B3LYP gives Ag2WO4 (silver(I) tungstate) in Pnn2, #34 (structure from r2SCAN relaxation) a computed bandgap energy of 3.25 eV. Measurements on it find an optical gap of 3.22 eV (at an unstated temperature, on a commercial sample).
r2SCAN meta-GGA gives γ-copper iodide a top Γ-point phonon frequency ν_max with the long-range dipole-dipole (LO-TO) correction of 144 cm⁻¹ and a LO(Γ) frequency of 144 cm⁻¹. Experiment gives CuI (F-43m) a zone-centre LO phonon of 151 cm⁻¹ (zincblende, 40 K).
HSE06 hybrid DFT gives Be3Al2Si6O18 in P6/mcc an a of 9.214 Å and a c-axis length of 9.200 Å. When it is measured, a = 9.23, c = 9.19 Å (beryl).
DFT-LDA predicts that Sm2Mn3Sb4S12 in C2/m, #12 (remark: 4f levels left out) has a computed Eg^dir of 0.56 eV. Experimentally, it has an optical gap of 1.5 eV.